formula; space group; functional; remark; result; experimental value
AuHf; P4/nmm, No. 129; HSEsol; -; "lattice constant a 3.458 Å; lattice constant c 6.309 Å"; a = 3.46 Å (TiCu type (B11))
IrHo; Pm-3m, No. 221; r2SCAN+rVV10; -; lattice constant a 3.371 Å; a = 3.383 Å (diffraction)
Li6Rb5B11O22; C2, No. 5; r2SCAN0; -; "lattice constant a 11.585 Å; lattice constant b 7.067 Å; lattice constant c 13.704 Å; cell angle β 107.06 degrees"; -
C15 Fe2Y; -; MS2; -; lattice constant a 7.237 Å; a = 7.357 Å (C15 cubic Laves phase, 300 K, powder XRD)
SnNb2C MAX phase; P63/mmc, No. 194; optB86b-vdW; -; "lattice constant a 3.255 Å; lattice constant c 13.784 Å"; a = 3.2, c = 13.8 Å
chalcopyrite GaCuTe2; -; MS2; -; "lattice constant a 5.984 Å; lattice constant c 11.945 Å"; a = 6 Å (chalcopyrite, 300 K)
NiPS3; C2/m, No. 12; HSEsol; -; "lattice constant a 5.777 Å; lattice constant b 10.006 Å; lattice constant c 6.871 Å; cell angle β 106.66 degrees"; a = 5.81 Å (on the paper's own axes)
orthorhombic OsB2; Pmmn, No. 59; rev-vdW-DF2; -; "lattice constant a 2.878 Å; lattice constant b 4.691 Å; lattice constant c 4.087 Å"; a = 2.872, b = 4.684, c = 4.076 Å (diffraction, on the paper's own axes)
LiI; Fm-3m, No. 225; DFT (PBE); -; lattice constant a 6.019 Å; a = 6 Å (rock salt, X-ray diffraction)
K2Cd(CN)4; Fd-3m; SCAN; -; lattice constant a 12.804 Å; a = 12.87 Å (H1_1 (spinel type), diffraction)
γ-CuCl; -; PBE0; -; lattice constant a 5.441 Å; a = 5.416 Å (sphalerite, 298 K)
In2SrAs2; P63/mmc, No. 194; r2SCAN+rVV10; -; "lattice constant a 4.229 Å; lattice constant c 18.130 Å"; a = 4.215, c = 18.067 Å (hexagonal)
TeCl4; C2/c, No. 15; BLYP; it relaxed far from the starting structure; "lattice constant a 27.551 Å; lattice constant b 16.536 Å; lattice constant c 25.539 Å; cell angle β 116.91 degrees"; -
wurtzite-stannite CdCu2GeS4; -; HSE06+D3; -; "lattice constant a 7.632 Å; lattice constant b 6.476 Å; lattice constant c 6.244 Å"; a = 7.705 Å (powder X-ray diffraction, on the paper's own axes)
LuCd4O10B3; Cm, No. 8; PBE+D3; -; "lattice constant a 7.956 Å; lattice constant b 15.802 Å; lattice constant c 3.459 Å; cell angle β 99.74 degrees"; -
FePS3; C2/m, No. 12; vdW-DF2; -; "lattice constant a 6.080 Å; lattice constant b 10.654 Å; lattice constant c 6.939 Å; cell angle β 107.13 degrees"; a = 5.943, b = 10.299, c = 6.716 Å (ambient monoclinic (HP 0), 300 K, synchrotron powder XRD, on the paper's own axes)
TaTl3S4; I-43m, No. 217; revTPSS; -; lattice constant a 7.684 Å; a = 7.67 Å (diffraction)
La3S4; I-43d; vdW-DF-cx; -; lattice constant a 8.637 Å; a = 8.748 Å (Th3P4 type)
CdI2-type SnSe2; -; rev-vdW-DF2; -; "lattice constant a 3.864 Å; lattice constant c 6.094 Å"; a = 3.811, c = 6.141 Å (diffraction)
Ca(OH)2; P-3m1; vdW-DF-cx; -; "lattice constant a 3.574 Å; lattice constant c 4.798 Å"; a = 3.582, c = 4.904 Å
epsilon-SnCu3; Cmcm, No. 63; DFT (PBEsol); -; "lattice constant a 5.442 Å; lattice constant b 47.609 Å; lattice constant c 4.268 Å"; a = 5.52, b = 47.79, c = 4.333 Å (293 K, diffraction, on the paper's own axes)
FeB-type PtY; Pnma, No. 62; BEEF-vdW; -; "lattice constant a 7.062 Å; lattice constant b 4.571 Å; lattice constant c 5.609 Å"; -
scheelite-type MoSrO4; I41/a, No. 88; PBE+D3; -; "lattice constant a 5.416 Å; lattice constant c 12.041 Å"; a = 5.39, c = 12.02 Å (tetragonal)
chalcopyrite AlAgTe2; -; revPBE; -; "lattice constant a 6.487 Å; lattice constant c 12.295 Å"; a = 6.309, c = 11.85 Å (chalcopyrite, 298 K)
H3PO4; P21/c, No. 14; r2SCAN+rVV10; -; "lattice constant a 5.626 Å; lattice constant b 4.752 Å; lattice constant c 11.340 Å; cell angle β 94.64 degrees"; -
YbP; Fm-3m; PBE0; -; lattice constant a 5.628 Å; a = 5.551 Å (diffraction)
SrN2O6; Pa-3, No. 205; r2SCAN meta-GGA; -; lattice constant a 7.769 Å; a = 7.822 Å (173 K, diffraction)
beta-K2SO4-type Tl2SeO4; -; optB88-vdW; -; "lattice constant a 7.967 Å; lattice constant b 6.062 Å; lattice constant c 10.962 Å"; a = 7.927, b = 6.086, c = 10.934 Å (291 K, diffraction, on the paper's own axes)
WCl4; C2/m, No. 12; optB86b-vdW; -; "lattice constant a 11.726 Å; lattice constant b 6.445 Å; lattice constant c 8.147 Å; cell angle β 131.45 degrees"; a = 11.782, b = 6.475, c = 8.062 Å (single crystal, single-crystal X-ray diffraction, on the paper's own axes)
zircon-type VErO4; -; r2SCAN+rVV10; -; "lattice constant a 7.035 Å; lattice constant c 6.221 Å"; a = 7.1, c = 6.28 Å (powder XRD)
RhSi; P21/c, No. 14; OFR2; -; "lattice constant a 4.552 Å; lattice constant b 4.559 Å; lattice constant c 5.584 Å; cell angle β 114.73 degrees"; a = 4.588, b = 4.568, c = 5.535 Å (on the paper's own axes)
α-KNO3; Pnma; r2SCANh; -; "lattice constant a 6.243 Å; lattice constant b 5.411 Å; lattice constant c 9.177 Å"; a = 5.41 Å (oP20, on the paper's own axes)